{"formula": "ZnMg4Se2Te3", "sg": "C2/m", "xc": "HSE06 hybrid DFT", "computed minimum direct band gap [eV]": 1.562}
{"formula": "NaS", "sg": "Cmce", "case": "+1.5% shear strain between [100] and [010]", "xc": "GLLB-SC", "computed minimum direct band gap [eV]": 3.849}
{"formula": "Zn7HgSe7Te", "sg": "P3m1", "xc": "HSE06 hybrid DFT", "computed minimum direct band gap [eV]": 1.112}
{"formula": "Pb2MgSn2S5", "sg": "R-3m", "xc": "HSE06 hybrid DFT", "computed minimum direct band gap [eV]": 0.615}
{"formula": "SrTaNO2", "sg": "Pmc21", "case": "uniaxial strain ∥ [010]: +1%", "experimental value": "unstrained SrTaNO2 (perovskite, I4/mcm): optical gap 2.1 eV (powder, 298 K, diffuse reflectance onset)", "xc": "HSE06 hybrid DFT", "computed minimum direct band gap [eV]": 2.361, "median optical excitation energy [eV]": 8.112, "strain energy E_s [meV per atom]": 0.924, "uniaxial stress σ (positive in tension) [GPa]": 2.384}
{"formula": "CsLaCdTe3", "sg": "Cmcm", "case": "uniaxial strain ∥ [100]: +1.5%", "xc": "HSE06 hybrid DFT", "computed minimum direct band gap [eV]": 2.513, "strain energy E_s [meV per atom]": 1.025, "uniaxial stress σ (positive in tension) [GPa]": 0.559}
{"formula": "Hg2Be2SeTe3", "sg": "P3m1", "xc": "HSE06 hybrid DFT", "computed minimum direct band gap [eV]": 0.448}
{"formula": "C6H4Br2O2Se", "sg": "Pc", "xc": "HSE06+D3", "computed minimum direct band gap [eV]": 4.178}
{"formula": "SiO2", "sg": "I4/m", "experimental value": "SiO2 (P42/mnm): optical gap 8.75 eV (single crystal, 290 K, optical absorption threshold)", "xc": "DFT (PBEsol)", "computed minimum direct band gap [eV]": 6.231}
{"formula": "BaZrSe3", "sg": "I4/mcm", "xc": "HSE06 hybrid DFT", "computed minimum direct band gap [eV]": 1.410, "C11 [GPa]": 94.55, "C12 [GPa]": 39.01, "C13 [GPa]": 45.83, "C33 [GPa]": 130.1}
{"formula": "ZnTe", "sg": "P6422", "experimental value": "ZnTe (sphalerite, F-43m): band gap 2.25 eV (at Γ)", "xc": "HSE06 hybrid DFT", "computed minimum direct band gap [eV]": 1.293}
{"formula": "AuTaS3", "sg": "Cmcm", "xc": "HSE06 hybrid DFT", "remark": "doubtful", "computed minimum direct band gap [eV]": 0.650}
{"formula": "Ba2ZrPdO6", "sg": "Fm-3m", "xc": "WC", "computed minimum direct band gap [eV]": 1.171}
{"formula": "C8H4Cl2N2", "sg": "C2/c", "case": "external pressure of 8 GPa", "xc": "DFT-LDA", "computed minimum direct band gap [eV]": 2.048}
{"formula": "Ag4Hg2Sn2SOTe6", "sg": "Cm", "xc": "HSE06 hybrid DFT", "computed minimum direct band gap [eV]": 0.637}
{"formula": "Ca4MgTe5", "sg": "R-3m", "case": "at 1.5 GPa", "xc": "GW (G0W0@PBE)", "computed minimum direct band gap [eV]": 3.475}
{"formula": "MgAgAs-type ScAuSn", "xc": "DFT (PBEsol)", "remark": "doubtful: the gap is so narrow that the bands may be crossed or inverted", "computed minimum direct band gap [eV]": 1.389}
{"formula": "SrBa2PbTe4", "sg": "P2/m", "xc": "DFT (PBEsol)", "computed minimum direct band gap [eV]": 1.737}
{"formula": "C7H11NO5", "sg": "P-1", "case": "+2% uniaxial deformation along [010], cell otherwise fixed", "xc": "r²SCAN+D3(BJ)", "computed minimum direct band gap [eV]": 3.025}
{"formula": "Sn4S3Se", "sg": "Amm2", "case": "with the lattice vectors of Pb4S3Se", "experimental value": "SnS0.75Se0.25 (alloy, orthorhombic, Pnma): smallest direct gap 1.2 eV (film, UV-Vis transmission)", "xc": "HSE06 hybrid DFT", "computed minimum direct band gap [eV]": 1.239}
{"formula": "CS2", "sg": "P42/mnm", "xc": "HSE06+D3", "computed minimum direct band gap [eV]": 4.076}
{"formula": "Ca2ZrO4", "sg": "I4/mmm", "xc": "HSE06 hybrid DFT", "computed minimum direct band gap [eV]": 5.040}
{"formula": "Ga3Al3As4Sb2", "sg": "P3m1", "xc": "Hartree-Fock", "computed minimum direct band gap [eV]": 6.258}
{"formula": "Ga7N2P5", "sg": "I-4m2", "case": "uniaxial strain ∥ [001]: +2.25%", "xc": "SCAN+rVV10", "computed minimum direct band gap [eV]": 0.520}